Simulation summary

At the LDA level, SrMoN2 [P4/nmm] (at 20 GPa) shows a total magnetic moment per atom of 0.10 μB per atom. At the GGA-PBEsol level, Al2 Pd1 Ru1 [P4/mmm] (same cell size and shape as RuNiAl2) shows a density of states at the Fermi level of 0.194 states/eV per atom and an average Fermi velocity of 8.081 10⁵ m/s. According to HSE, MnN [Fm-3m] has a maximum spin magnetic moment on a single atom of 3.689 μB. Measurements on MnN (theta-MnN, tetragonally distorted NaCl type, I4/mmm) find an ordered moment of 3.3 μB (for Mn, 300 K, neutron powder diffraction). According to r2SCAN+rVV10, Co2 Mo1 [Fd-3m] (remark: doubtful: it includes the strain energy of another functional's geometry) has a ΔHf of 0.08 eV/atom.